Computed values

r2SCAN meta-GGA gives TlAuS2 [Pnnm] a volume of 27 Å³/atom.

In the lab, K2SO4 (Pnma) shows a volume of 15.50 Å³/atom (diffraction). DFT (PBE) predicts that sulfate of potash [Cmcm] has a volume of 17 Å³/atom.

r2SCAN meta-GGA gives BiLu2LaO6 [P2_1/m] a volume of 15 Å³/atom.

r2SCAN meta-GGA gives K2TiS3 [C2/m] a formation energy of -1.5 eV/atom.